First-principles data

In experiments on VF5 (Pnma), the volume is 14.16 Å³/atom (diffraction). With optB88-vdW, we obtain for VF₅ in P4/n a cell volume per atom of 13.2 Å³/atom. With r2SCAN meta-GGA, we obtain for Zn4N in Pm-3m a cell volume per atom of 13.9 Å³/atom. With DFT (PBEsol), we obtain for LaNaCs₂Br₂Cl₄ in P4/mmm (P4/mmm ordered phase, 33% dissimilar pairs) a cell volume per atom of 35.9 Å³/atom. With PET-OMAD-S (machine-learned potential), we obtain for NbCu₃Te₄ in I-42m a cell volume per atom of 26.4 Å³/atom.